According to Boltzmann equation in the hybrid HSE06, wurtzite AlP [P63mc] (temperature: 300) has a mean lattice thermal conductivity at 300 K by the Boltzmann equation in HSE06 of 93.42 W/(m K), a lattice thermal conductivity in HSE06 at 300 K in the worst direction of 89.0 W/(m K), a ratio of the best direction's lattice thermal conductivity to the worst's at 300 K by the Boltzmann equation in HSE06 of 1.08, a mean width of the phonons, as a share of their frequency, at 300 K by the Boltzmann equation in HSE06 of 0.31 % and a share of the lattice thermal conductivity that is tunnelling between modes at 300 K by the Boltzmann equation in HSE06 of 0.05 %. As measured, AlP (cubic, F-43m) has a thermal conductivity of 92 W/(m K).

At the Boltzmann equation in the hybrid HSE06 level, Be4Se3S [#215] (temperature: 300) shows a mean lattice thermal conductivity at 300 K by the Boltzmann equation in HSE06 of 70.01 W/(m K), a lattice thermal conductivity in HSE06 at 300 K in the worst direction of 70.0 W/(m K), a ratio of the best direction's lattice thermal conductivity to the worst's at 300 K by the Boltzmann equation in HSE06 of 1.00, a mean width of the phonons, as a share of their frequency, at 300 K by the Boltzmann equation in HSE06 of 0.20 % and a share of the lattice thermal conductivity that is tunnelling between modes at 300 K by the Boltzmann equation in HSE06 of 0.42 %.

According to Boltzmann equation in the hybrid HSE06, GeSi [#164] (temperature: 300) has a mean lattice thermal conductivity at 300 K by the Boltzmann equation in HSE06 of 44.64 W/(m K), a lattice thermal conductivity in HSE06 at 300 K in the worst direction of 20.95 W/(m K), a ratio of the lattice thermal conductivity in HSE06 at 300 K in the best direction to that in the worst of 2.7, a mean width of the phonons, as a share of their frequency, in HSE06 at 300 K of 0.3 % and a share of the lattice thermal conductivity that is tunnelling between modes at 300 K by the Boltzmann equation in HSE06 of 0.47 %.

According to Boltzmann equation in the hybrid HSE06, LaFe3IrSb12 [#148] (temperature: 300) has a mean lattice thermal conductivity at 300 K by the Boltzmann equation in HSE06 of 1.81 W/(m K), a lattice thermal conductivity in its worst direction at 300 K by the Boltzmann equation in HSE06 of 1.78 W/(m K), a ratio of the best direction's lattice thermal conductivity to the worst's at 300 K by the Boltzmann equation in HSE06 of 1.06, a mean width of the phonons, as a share of their frequency, at 300 K by the Boltzmann equation in HSE06 of 1.28 % and a share of the lattice thermal conductivity that is tunnelling between modes at 300 K by the Boltzmann equation in HSE06 of 10.26 %.

At the Boltzmann equation in the hybrid HSE06 level, BeB2CN4 [I-42m] (temperature: 300, grain: 20) shows a mean lattice thermal conductivity at 300 K by the Boltzmann equation in HSE06 of 614.10 W/(m K), a lattice thermal conductivity in its worst direction at 300 K by the Boltzmann equation in HSE06 of 608.58 W/(m K), a ratio of the best direction's lattice thermal conductivity to the worst's at 300 K by the Boltzmann equation in HSE06 of 1.03, a mean width of the phonons, as a share of their frequency, at 300 K by the Boltzmann equation in HSE06 of 0.05 %, a share of the lattice thermal conductivity that is tunnelling between modes at 300 K by the Boltzmann equation in HSE06 of 0.05 % and a mean lattice thermal conductivity in HSE06 at 300 K in grains of 20 nm of 47.8 W/(m K).

According to Boltzmann equation in the hybrid HSE06, Mg2VO3 [#71] (temperature: 300, grain: 20) (remark: without scattering by spins) has a mean lattice thermal conductivity at 300 K by the Boltzmann equation in HSE06 of 32.96 W/(m K), a lattice thermal conductivity in its worst direction at 300 K by the Boltzmann equation in HSE06 of 29.56 W/(m K), a ratio of the best direction's lattice thermal conductivity to the worst's at 300 K by the Boltzmann equation in HSE06 of 1.24 and a mean lattice thermal conductivity in HSE06 at 300 K in grains of 20 nm of 10.7 W/(m K).

According to Boltzmann equation in the hybrid HSE06, TlCuCd2Sb2Se6 [#121] (temperature: 300) has a mean lattice thermal conductivity at 300 K by the Boltzmann equation in HSE06 of 0.25 W/(m K), a lattice thermal conductivity in its worst direction at 300 K by the Boltzmann equation in HSE06 of 0.23 W/(m K), a ratio of the best direction's lattice thermal conductivity to the worst's at 300 K by the Boltzmann equation in HSE06 of 1.23, a mean width of the phonons, as a share of their frequency, in HSE06 at 300 K of 7.1 % and a share of the lattice thermal conductivity that is tunnelling between modes in HSE06 at 300 K of 60 %.

At the Boltzmann equation in the hybrid HSE06 level, NiGe2O5 [#146] (temperature: 300) (remark: without scattering by spins) shows a mean lattice thermal conductivity at 300 K by the Boltzmann equation in HSE06 of 7.81 W/(m K), a lattice thermal conductivity in its worst direction at 300 K by the Boltzmann equation in HSE06 of 5.02 W/(m K) and a ratio of the best direction's lattice thermal conductivity to the worst's at 300 K by the Boltzmann equation in HSE06 of 1.83.

At the Boltzmann equation in the hybrid HSE06 level, Y2O3 [#148] (temperature: 300) shows a mean lattice thermal conductivity at 300 K by the Boltzmann equation in HSE06 of 10.92 W/(m K), a lattice thermal conductivity in HSE06 at 300 K in the worst direction of 10.6 W/(m K), a ratio of the best direction's lattice thermal conductivity to the worst's at 300 K by the Boltzmann equation in HSE06 of 1.05, a mean width of the phonons, as a share of their frequency, at 300 K by the Boltzmann equation in HSE06 of 1.60 % and a share of the lattice thermal conductivity that is tunnelling between modes at 300 K by the Boltzmann equation in HSE06 of 5.00 %. In the lab, Y2O3 (Ia-3) shows a thermal conductivity of 13.6 W/(m K) (295 K).

At the Boltzmann equation in the hybrid HSE06 level, BaZnBr4 [#52] (temperature: 300) shows a mean lattice thermal conductivity at 300 K by the Boltzmann equation in HSE06 of 0.45 W/(m K), a lattice thermal conductivity in its worst direction at 300 K by the Boltzmann equation in HSE06 of 0.32 W/(m K), a ratio of the best direction's lattice thermal conductivity to the worst's at 300 K by the Boltzmann equation in HSE06 of 1.71, a mean width of the phonons, as a share of their frequency, at 300 K by the Boltzmann equation in HSE06 of 5.30 % and a share of the lattice thermal conductivity that is tunnelling between modes at 300 K by the Boltzmann equation in HSE06 of 34.00 %.

According to Boltzmann equation in the hybrid HSE06, 2H-CuScO2 [P63/mmc] (temperature: 300) has a mean lattice thermal conductivity at 300 K by the Boltzmann equation in HSE06 of 32.45 W/(m K), a lattice thermal conductivity in HSE06 at 300 K in the worst direction of 24.0 W/(m K), a ratio of the best direction's lattice thermal conductivity to the worst's at 300 K by the Boltzmann equation in HSE06 of 2.06, a mean width of the phonons, as a share of their frequency, at 300 K by the Boltzmann equation in HSE06 of 1.13 % and a share of the lattice thermal conductivity that is tunnelling between modes at 300 K by the Boltzmann equation in HSE06 of 0.67 %.

According to Boltzmann equation in the hybrid HSE06, CuIn5S8 [#216] (temperature: 300) has a mean lattice thermal conductivity at 300 K by the Boltzmann equation in HSE06 of 2.81 W/(m K), a lattice thermal conductivity in its worst direction at 300 K by the Boltzmann equation in HSE06 of 2.81 W/(m K), a ratio of the best direction's lattice thermal conductivity to the worst's at 300 K by the Boltzmann equation in HSE06 of 1.00, a mean width of the phonons, as a share of their frequency, in HSE06 at 300 K of 3.0 % and a share of the lattice thermal conductivity that is tunnelling between modes at 300 K by the Boltzmann equation in HSE06 of 9.81 %.

At the Boltzmann equation in the hybrid HSE06 level, NaCuO2 [#12] (temperature: 300) shows a mean lattice thermal conductivity at 300 K by the Boltzmann equation in HSE06 of 16.95 W/(m K), a lattice thermal conductivity in its worst direction at 300 K by the Boltzmann equation in HSE06 of 3.78 W/(m K), a ratio of the best direction's lattice thermal conductivity to the worst's at 300 K by the Boltzmann equation in HSE06 of 10.27, a mean width of the phonons, as a share of their frequency, at 300 K by the Boltzmann equation in HSE06 of 2.16 % and a share of the lattice thermal conductivity that is tunnelling between modes at 300 K by the Boltzmann equation in HSE06 of 1.60 %.

According to Boltzmann equation in the hybrid HSE06, CsTa3O8 [#63] (temperature: 300) has a mean lattice thermal conductivity at 300 K by the Boltzmann equation in HSE06 of 2.79 W/(m K), a lattice thermal conductivity in its worst direction at 300 K by the Boltzmann equation in HSE06 of 0.97 W/(m K), a ratio of the best direction's lattice thermal conductivity to the worst's at 300 K by the Boltzmann equation in HSE06 of 5.29, a mean width of the phonons, as a share of their frequency, at 300 K by the Boltzmann equation in HSE06 of 2.15 % and a share of the lattice thermal conductivity that is tunnelling between modes at 300 K by the Boltzmann equation in HSE06 of 8.32 %.

According to Boltzmann equation in the hybrid HSE06, MnCl2 [Fd-3m] (temperature: 300) (remark: without scattering by spins) has a mean lattice thermal conductivity at 300 K by the Boltzmann equation in HSE06 of 2.19 W/(m K), a lattice thermal conductivity in its worst direction at 300 K by the Boltzmann equation in HSE06 of 2.19 W/(m K) and a ratio of the best direction's lattice thermal conductivity to the worst's at 300 K by the Boltzmann equation in HSE06 of 1.00.

At the Boltzmann equation in the hybrid HSE06 level, VO2(M1) [P21/c] (temperature: 300) (remark: without scattering by spins) shows a mean lattice thermal conductivity at 300 K by the Boltzmann equation in HSE06 of 6.13 W/(m K), a lattice thermal conductivity in its worst direction at 300 K by the Boltzmann equation in HSE06 of 5.64 W/(m K) and a ratio of the best direction's lattice thermal conductivity to the worst's at 300 K by the Boltzmann equation in HSE06 of 1.24. In experiments on it, the thermal conductivity is 3.5 W/(m K) (polycrystal, 99% dense, 295 K, laser flash).